Computed values

* rhombohedral indium trifluoride (InF₃) in R-3c: r2SCAN meta-GGA shear elastic modulus 22 GPa, Young's modulus of elasticity 49 GPa
* AsSeS in P21/c: r2SCAN+D4 shear elastic modulus 7 GPa, Young's modulus of elasticity 19 GPa
* ternary skutterudite Ge₃Ir₂S₃ in R-3: r2SCAN+rVV10 shear elastic modulus 88 GPa, Young's modulus of elasticity 219 GPa
* tetragonal LiTlNiF₆ in P4₂nm: r2SCAN+U shear elastic modulus 26 GPa, Young's modulus of elasticity 70 GPa
* pyrite-type SnN₂: r2SCAN meta-GGA shear elastic modulus 158 GPa, Young's modulus of elasticity 379 GPa
* hexagonal NaAlPH in P6₃mc: r2SCAN+rVV10 shear elastic modulus 32 GPa, Young's modulus of elasticity 78 GPa
* ErNi2P2 in I4/mmm: r2SCAN+rVV10 shear elastic modulus 96 GPa, Young's modulus of elasticity 241 GPa
* Tm3NiSi3 in C2/m: r2SCAN meta-GGA shear elastic modulus 74 GPa, Young's modulus of elasticity 181 GPa
* rhombohedral CdGaPS in R3m: r2SCAN meta-GGA shear elastic modulus 34 GPa, Young's modulus of elasticity 89 GPa
* orthorhombic Sc₃GeSe₂ in Immm: r2SCAN meta-GGA shear elastic modulus 57 GPa, Young's modulus of elasticity 140 GPa
* rhombohedral CrTi₃S₆ in R-3: r2SCAN meta-GGA shear elastic modulus 55 GPa, Young's modulus of elasticity 128 GPa
* cubic Zr₄Pt₂N in Fd-3m: r2SCAN+rVV10 shear elastic modulus 79 GPa, Young's modulus of elasticity 209 GPa
* monoclinic Ni₆(P₃O₁₀)(P₂O₇)₂ in P2₁/m: r2SCAN+U shear elastic modulus 54 GPa, Young's modulus of elasticity 138 GPa
* tetragonal GaMoO₄ in I4₁md: r2SCAN+U shear elastic modulus 105 GPa, Young's modulus of elasticity 271 GPa
* orthorhombic PdCu₄ in Cmmm: r2SCAN meta-GGA shear elastic modulus 56 GPa, Young's modulus of elasticity 152 GPa
* pyrite-type CdS₂: r2SCAN meta-GGA shear elastic modulus 26 GPa, Young's modulus of elasticity 70 GPa
* TiRh2 in Cmmm: r2SCAN meta-GGA shear elastic modulus 96 GPa, Young's modulus of elasticity 253 GPa
* orthorhombic Ti₃ON in Imm2: r2SCAN meta-GGA shear elastic modulus 91 GPa, Young's modulus of elasticity 238 GPa
* SrPd2P2 in I4/mmm: r2SCAN meta-GGA shear elastic modulus 54 GPa, Young's modulus of elasticity 139 GPa
* rhombohedral YZnPO in R-3m: r2SCAN+rVV10 shear elastic modulus 63 GPa, Young's modulus of elasticity 159 GPa
* Ti2AlN in P63/mmc: r2SCAN meta-GGA shear elastic modulus 130 GPa, Young's modulus of elasticity 311 GPa; vs lab value: shear modulus = 120 GPa (211 MAX phase), Young's modulus = 285 GPa (211 MAX phase)
* orthorhombic calcium titanium trioxide in Pnma: r2SCAN+rVV10 shear elastic modulus 114 GPa, Young's modulus of elasticity 287 GPa; vs lab value: shear modulus = 104 GPa (perovskite)
* rhombohedral Li₇Cu₂N₃ in R-3m: r2SCAN+rVV10 shear elastic modulus 46 GPa, Young's modulus of elasticity 113 GPa
* rhombohedral Ta₂Cr₂C₃ in R-3m: DFT (PBEsol) shear elastic modulus 111 GPa, Young's modulus of elasticity 294 GPa
* C14 MgZn₂: r2SCAN meta-GGA shear elastic modulus 42 GPa, Young's modulus of elasticity 107 GPa; vs lab value: shear modulus = 32.6 GPa (single crystal, Hill average of measured single-crystal elastic constants), Young's modulus = 68.65 GPa (hexagonal Laves, polycrystal)
* hexagonal Tb₃CuSnSe₇ in P6₃: r2SCAN+rVV10 shear elastic modulus 26 GPa, Young's modulus of elasticity 68 GPa
* olivine-type magnesium thioaluminate: r2SCAN meta-GGA shear elastic modulus 39 GPa, Young's modulus of elasticity 98 GPa
* 2H-plumbous iodide: r2SCAN+rVV10 shear elastic modulus 7 GPa, Young's modulus of elasticity 18 GPa; vs lab value: shear modulus = 6.59 GPa (CdI2 type, 298 K, Hill average from single-crystal constants, Brillouin scattering)
* B2 IrAl: r2SCAN meta-GGA shear elastic modulus 131 GPa, Young's modulus of elasticity 335 GPa
* orthorhombic ZrAsTe in Immm: r2SCAN+D4 shear elastic modulus 47 GPa, Young's modulus of elasticity 115 GPa
* triclinic Li₂Mn₃(BO₃)₃ in P-1: r2SCAN+U shear elastic modulus 34 GPa, Young's modulus of elasticity 89 GPa
* trigonal Ti₆ON₂ in P-31m: r2SCAN meta-GGA shear elastic modulus 104 GPa, Young's modulus of elasticity 265 GPa